Computed values

compound & space group & case & theory & remark & atomic volume [Å^3/atom] & observed \\
\hline
hexagonal InSH & P$\bar{6}$m2, no. 187 & - & PET-OMAD-S (machine-learned potential) & - & 14.2 & - \\
cubic LiTiIrSn & F$\bar{4}$3m, no. 216 & - & PET-OMAD-S (machine-learned potential) & - & 15.2 & - \\
orthorhombic Na$_2$CdI$_4$ & Cmmm, no. 65 & - & r2SCAN+D4 & - & 36.1 & - \\
Ta7Ir & Pm-3 & - & PBEsol & - & 17.3 & - \\
hexagonal NbRu$_5$ & P$\bar{6}$2m, no. 189 & - & PBEsol & - & 14.0 & - \\
Na2ZnSnSeTe3 & Cm & - & vdW-DF2 & - & 37.1 & - \\
trigonal Ti$_2$Sn$_3$S$_4$Se$_6$ & P3m1, no. 156 & - & PET-OMat-S+D3(BJ) (machine-learned potential) & - & 22.7 & - \\
Ba4Zr3PbO12 & Im-3m & -1.6% uniaxial strain along [111] & PBEsol & - & 14.7 & - \\
tetragonal Sr$_4$NBiO & I4mm, no. 107 & - & PBEsol & - & 26.5 & - \\
monoclinic Ca$_2$SnGeSe$_4$ & P2/m, no. 10 & biaxial ε$_∥$ = -1.5%, (001) plane & HSE06 & - & 25.5 & - \\
trigonal VTiSn$_2$C$_4$ & P3m1, no. 156 & - & PET-OMat-S (machine-learned potential) & - & 14.5 & - \\
Al2Cu & C2/c & - & OFR2 & - & 14.1 & Al2Cu (I4/mcm): volume 14.96 Å³/atom (diffraction) \\
cubic Mg$_3$Nd & Fm$\bar{3}$m, no. 225 & - & r2SCAN & - & 26.3 & volume 25.23 Å³/atom (diffraction) \\
orthorhombic Sc$_6$Ir$_3$Cu$_2$Ag & Immm, no. 71 & - & PBEsol & - & 16.7 & - \\
monoclinic NaAlSe$_2$S & Cm, no. 8 & - & SG4 & - & 23.0 & - \\
monoclinic Ba$_2$CN$_2$BrCl & Cm, no. 8 & - & LDA & - & 23.7 & - \\
orthorhombic LaTaO$_4$ & Cmc2$_1$, no. 36 & biaxial ε$_∥$ = +3%, (100) plane & PBEsol & - & 14.1 & unstrained LaTaO4 (Cmc21): volume 13.61 Å³/atom (diffraction) \\
cubic NiGe & P2$_1$3, no. 198 & - & r2SCAN & - & 12.7 & NiGe (Pnma): volume 13.40 Å³/atom (diffraction) \\
monoclinic As$_2$SSe$_2$ & C2/m, no. 12 & - & r2SCAN+D3(BJ) & - & 22.0 & - \\
trigonal Sn$_5$C$_4$Si$_3$ & P3m1, no. 156 & - & r2SCAN & - & 17.9 & - \\
CsNO3 & R3m & - & PBEsol & - & 20.5 & CsNO3 (P31): volume 17.70 Å³/atom (diffraction) \\
orthorhombic MnCuPtAu & Pmmm, no. 47 & - & HSEsol & - & 14.6 & - \\
ScFePt2 & C2/m & - & PET-OMat-S (machine-learned potential) & - & 15.4 & - \\
Sr3Se2Te & P-3m1 & - & r2SCAN & - & 33.1 & - \\
monoclinic SrGeNb$_2$O$_8$ & C2/m, no. 12 & biaxial ε$_∥$ = -1%, (001) plane & rev-vdW-DF2 & - & 14.9 & - \\
rhombohedral KScSeTe & R3m, no. 160 & - & LDA & - & 26.8 & - \\
wurtzite GaAs & P63mc & - & HISS & - & 22.4 & GaAs (F-43m): volume 22.59 Å³/atom (diffraction) \\
Zr2Ti3Ir & R-3m & - & HSE06 & - & 18.2 & - \\
rhombohedral BaMgS$_2$O$_8$ & R$\bar{3}$, no. 148 & - & PET-MAD-S 1.6+D3(BJ) (machine-learned potential) & - & 12.4 & - \\
In2O3 & Pbcn & +3% biaxial strain in the (001) plane & r2SCAN & - & 12.8 & unstrained In2O3 (R-3c): volume 12.61 Å³/atom (diffraction) \\
monoclinic Zn$_3$Al & C2/m, no. 12 & biaxial ε$_∥$ = -2%, (010) plane & HSE06 & doubtful: the k-mesh, or the interpolation on it, may be too coarse & 15.6 & - \\
rhombohedral Na$_2$RbRhCl$_6$ & R3, no. 146 & - & r2SCAN+D3(BJ) & - & 26.1 & - \\